When Fe3Co4Sn2 (P-3m1) is calculated with DFT (PBEsol), the volume per atom is 12.6 Å³ per atom.
When Rh5PtAl6 (Cmmm) is calculated with r²SCAN+rVV10, the volume per atom is 13.3 Å³ per atom.
When C8H6N2O2S4 (P-1) (at 1 GPa) is calculated with HSE06+D3, the volume per atom is 11.8 Å³ per atom. As measured, C8H6N2O2S4 (P-1) at ambient pressure has a volume of 12.81 Å³/atom (298 K, diffraction).
When 8H-silicon carbide (biaxial ε_∥ = -2.4%, (11-20) plane) is calculated with GFN1-xTB (tight binding), the volume per atom is 10.9 Å³ per atom. In the lab, unstrained SiC (8-layer polytype, P63mc) shows a volume of 10.34 Å³/atom (diffraction).
We ran SevenNet-0+D3(BJ) (machine-learned potential) on C4H6I2N2Zn (Cmcm) (under 2 GPa) and found that its volume per atom is 13.8 Å³ per atom. As measured, C4H6I2N2Zn (Cmcm) at ambient pressure has a volume of 17.37 Å³/atom (220 K, diffraction).
We ran DFT (r2SCAN) on lithium gallate (LiGaO2) (P63/mmc) and found that its volume per atom is 10.8 Å³ per atom. As measured, LiGaO2 (Pna21) has a volume of 10.75 Å³/atom (diffraction).
When Ti3TaMn4 (Pmmm) is calculated with DFT (r2SCAN), the volume per atom is 13.3 Å³ per atom.
We ran DFT (PBEsol) on Y4Pb3Si5 (C2) and found that its volume per atom is 23.5 Å³ per atom.
When Nb2TiN3 (Immm) (biaxial ε_∥ = -1.5%, (100) plane) is calculated with DFT (r2SCAN), the volume per atom is 10.1 Å³ per atom.
We ran MACE-MPA-0 (machine-learned potential) on TiNi2B4 (Immm) and found that its volume per atom is 8.2 Å³ per atom.
We ran DFT (PBEsol) on Sc10Sb3P5Te2 (Amm2) and found that its volume per atom is 21.4 Å³ per atom.
We ran SevenNet-0+D3(BJ) (machine-learned potential) on BeZnSiGeAs4 (P1) and found that its volume per atom is 20.3 Å³ per atom.
We ran MACE-MPA-0 (machine-learned potential) on Pb2SeTe (P3m1) and found that its volume per atom is 41.4 Å³ per atom.
When TiNb3Co7Al (R3m) is calculated with DFT (PBEsol), the volume per atom is 12.4 Å³ per atom.
We ran DFT (PBEsol) on Fe4CoNi3 (P4mm) (biaxial ε_∥ = +1%, (100) plane) and found that its volume per atom is 10.9 Å³ per atom.
We ran r²SCAN+rVV10 on MoSnPt3Se10 (P3m1) and found that its volume per atom is 22.3 Å³ per atom.
We ran vdW-DF3-opt2 on CO2 (Pbcn) (at 4 GPa) and found that its volume per atom is 11.4 Å³ per atom. Experiment gives CO2 (Pa-3) at ambient pressure a volume of 14.82 Å³/atom (150 K, diffraction).
When Mn3Pd5 (P2/m) is calculated with DFT (PBEsol), the volume per atom is 14.1 Å³ per atom.
We ran DFT (r2SCAN) on WPd7Pt (Imm2) and found that its volume per atom is 15.0 Å³ per atom.
When CaAgSb (Pnma) is calculated with optB88-vdW, the volume per atom is 25.0 Å³ per atom. In experiments on it, the volume is 24.75 Å³/atom (diffraction).
We ran DFT (PBEsol) on NiAgF4 (Cmmm) and found that its volume per atom is 12.7 Å³ per atom.
We ran DFT (PBEsol) on Ti5Se4 (I4/m) (under 5 GPa) and found that its volume per atom is 16.7 Å³ per atom.
We ran PET-OMat-S (machine-learned potential) on BiAsTe3 (P21/m) and found that its volume per atom is 34.4 Å³ per atom.
When TaIrCu4 (F-43m) is calculated with SevenNet-l3i5 (machine-learned potential), the volume per atom is 12.8 Å³ per atom.